* Cr₂RhAu₅ (I4/mmm, tetragonal): GGA-PBEsol bulk modulus 176 GPa
* ordered Ti₀.₅Zr₀.₅SnBi (P4mm, tetragonal): GGA-PBEsol formation energy -0.3 eV per atom
* Ti₃Cu₄ (I4/mmm, tetragonal), +2% (001) biaxial strain: r²SCAN volume 14 Å³ per atom; vs experiment: unstrained Ti3Cu4 (I4/mmm): volume 13.86 Å³/atom (diffraction)
* Ba₃NF₃ (Pm3̄m, cubic): r2SCAN+D3(BJ) hole mass (harmonic mean over directions) 0.474 m_e
* Fe6ZnSi (P4/mmm): rMS-RPBEl volume 12 Å³ per atom
* BiIn₃Se₆ (Pm, monoclinic): HSE06+D3(BJ) computed smallest direct gap 1.622 eV
* GaBiCl₆ (P312, trigonal): vdW-DF formation energy -1.4 eV per atom
* Cu₂CdSiTe₃Se (Cm, monoclinic): B3LYP computed smallest direct gap 1.512 eV